Calculated properties

HSE06 predicts that rhombohedral InB6As7 (R3, #146) has an effective mass of electrons of 0.31 mₑ.
SOGGA gives Zr4Ti4Ag3Hg (I4mm) an E_form of -0.10 eV per atom.
r2SCAN predicts that tetragonal Ca2HfS2Se2 (I4/mmm, #139) has a lattice parameter a of 4.855 Å, a c-axis lattice parameter of 15.13 Å, a theoretical density of 4.477 g/cm³ and an average nearest-neighbor distance of 2.608 Å.
PBEsol predicts that Nb6Co7 mu phase (at 20 GPa) has a V/N of 12.3 Å3/atom.
PET-OMAD-S (machine-learned potential) gives monoclinic ordered In0.6Sc0.4N (C2/m, #12) (+3% uniaxial strain along [001]) a V/N of 12.2 Å3/atom.
vdW-DF-cx predicts that orthorhombic Ag2SnS2Te (Cmc21, #36) has a theoretical minimum direct energy gap of 0.176 eV.
r2SCAN predicts that monoclinic La2RhPdB2N2 (C2, #5) has a V/N of 14.2 Å3/atom.
In the lab, BaNb2O6 (C2221) shows a band gap of 3.84 eV (powder, diffuse reflectance). r2SCAN gives orthorhombic barium metaniobate (Pmma, #51) a theoretical minimum direct energy gap of 2.940 eV.
r2SCAN predicts that orthorhombic Ag2CdGeSeTe3 (Aem2, #39) (Cm order with 42% unlike pairs) has a theoretical density of 5.830 g/cm³, an average nearest-neighbor distance of 2.600 Å, a lattice parameter a of 8.796 Å, a cell parameter along the b axis of 8.908 Å and a c-axis lattice parameter of 12.54 Å.
r2SCAN gives trigonal NbMoTe4 (P-3m1, #164) (remark: doubtful: it includes the strain energy of another functional's geometry) an E_form of -0.40 eV per atom.
r²SCAN+D3(BJ) predicts that In3Ga5Se5S3 (P3m1) (at 1 GPa) has a V/N of 24.3 Å3/atom.
r2SCAN gives tetragonal Co3RuNi4 (P4/mmm, #123) a theoretical density of 9.578 g/cm³, an average nearest-neighbor distance of 2.474 Å, a lattice parameter a of 2.474 Å, a c-axis lattice parameter of 14.52 Å and a mean distance between the ruthenium site and the 12 closest atoms of 2.560 Å.
HSE06+D3(BJ) predicts that monoclinic C3H5AuClN (P21/m, #11) (remark: without LO-TO splitting) has a highest optical phonon frequency at Γ of 3167 cm^-1.
LDA predicts that tetragonal MgPtGa (I4mm, #107) (remark: doubtful: it includes the strain energy of another functional's geometry) has an E_form of -0.63 eV per atom.
PBEsol predicts that monoclinic RuGe2 (C2/m, #12) has an E_form of -0.33 eV per atom.
r²SCAN+SOC gives cubic SnHg3S4 (P-43m, #215) an orientationally averaged effective hole mass (harmonic average) of 0.922 mₑ.
PBEsol predicts that Ni2AgCuIn2 (P3m1) has a mean density of states in a window of roughly ±0.2 eV centred on EF of 0.470 states/eV per atom.
MACE-MPA-0 (machine-learned potential) gives monoclinic NiAu5 (P2/m, #10) a lowest ω_opt(Γ) (< 0 if imaginary) of 63.34 cm^-1.
DD-PBE0 gives monoclinic digallium tetrabromide (C2/m, #12) (at 6 GPa) a theoretical band gap of 3.74 eV.
revTPSS gives orthorhombic CoCuO4 (Cmmm, #65) a magnetic moment of 0.38 μB per atom.
PBEsol predicts that tetragonal Ag8Pb (I4/mmm, #139) (on the lattice of Ag8Ga) has a mean density of states in a window of roughly ±0.2 eV centred on EF of 0.228 states/eV per atom.
r2SCAN predicts that tetragonal TaAl8 (I4/mmm, #139) has a theoretical density of 4.569 g/cm³, an average nearest-neighbor distance of 2.783 Å, a lattice parameter a of 8.683 Å, a c-axis lattice parameter of 3.826 Å and a mean distance between the tantalum site and the 12 closest atoms of 2.809 Å.
r²SCANh gives thortveitite (scandium pyrosilicate) (at 7.5 GPa) a theoretical minimum direct energy gap of 6.398 eV.
HSE06 predicts that monoclinic ordered Ta0.5Nb0.5SiP (Pm, #6) has a theoretical band gap of 0.00 eV.